DFT results

Crystal & Symmetry & Case & measured & Method & Remark & Compression modulus [GPa] \\
\hline
cubic SrCl2 & - & on the r2SCAN+rVV10 structure & bulk modulus = 33.5 GPa (fluorite, single crystal, 300 K, adiabatic, Hill average from single-crystal elastic constants, ultrasonic pulse) & RPA & - & 40 \\
lithium nitride (LiN3) & C2/m & - & bulk modulus = 19.1 GPa (equation of state) & PBE+D3, Reuss's bound, as under hydrostatic pressure & - & 34 \\
cassiterite (SnO2) & - & - & bulk modulus = 212.3 GPa (cassiterite (rutile structure), 298 K, adiabatic) & PBEsol & - & 191 \\
NaCl-type SrTe & - & - & bulk modulus = 40 GPa (powder, high-pressure X-ray diffraction) & r²SCAN+D3 & - & 37 \\
Ge3 O11 Pb5 & P3 & - & bulk modulus = 39.51 GPa (trigonal, single crystal, 298 K, Hill average of single-crystal constants, adiabatic, ultrasonic pulse) & vdW-DF-cx & - & 38 \\
cubic ThO2 & - & - & bulk modulus = 193 GPa (fluorite) & rev-vdW-DF2 & - & 195 \\
A15 V3Si & Pm-3n & - & bulk modulus = 176.37 GPa (298 K, adiabatic) & AM05 & - & 213 \\
sperrylite (PtAs2) & - & - & bulk modulus = 224 GPa (cubic pyrite, powder, synchrotron X-ray diffraction in diamond anvil cell) & HSEsol & - & 173 \\
potassium lead chloride (KPb2Cl5) & P21/c & - & - & vdW-DF-cx & it relaxed far from the starting structure & 26 \\
spinel-type K2Hg(CN)4 & - & - & - & optB88-vdW & - & 19 \\
Be3Al2Si6O18 beryl & - & - & bulk modulus = 170 GPa (beryl, single crystal, isothermal, single-crystal XRD compression) & PBE+D3 & - & 174 \\
half-Heusler ErPdSb & - & - & - & MS2 & - & 104 \\